First-principles data

formula  symmetry  system  method  calculated largest energy gap near the Fermi level [eV]  calculated HOMO-LUMO energy gap ΔE_HL [eV]  experimental value
Bi₂Sb₂STe₅  P1, #1  neutral Te monovacancy (V_Te) (site 1 of 5), 30 atoms per supercell  PBEsol  0.205  0.205  -
ZnMgNa₂As₂  P4̄m2, #115  with -2% equibiaxial strain applied parallel to (001)  PBEsol  0.534  0.534  -
GaIn₂Sc₂N₅  R3m, #160  -  r2SCAN  1.426  1.426  -
In₄ZnCdO₈  F4̄3m, #216  neutral Li interstitial defect (Liᵢ), 28 atoms per supercell  PBE+D3  1.068  0.000  -
WMoS3Se  P3m1  neutral S vacancy (site 2 of 6), 36-atom cell  PBE+D3(BJ)  0.459  0.459  -
YLiSe₂  R3̄m, #166  -  r2SCAN  1.976  1.976  -
SnGe₅N₈  R3̄m, #166  Ga at the Ge position (Ga_Ge) (4-fold site), doped with 20% gallium  TASK  1.686  0.000  -
NbScO₄  Pmc2₁, #26  -  PBE  3.142  3.142  NbScO4 (monoclinic wolframite-type, P2/c): band gap 4.8 eV (powder, UV-vis diffuse reflectance)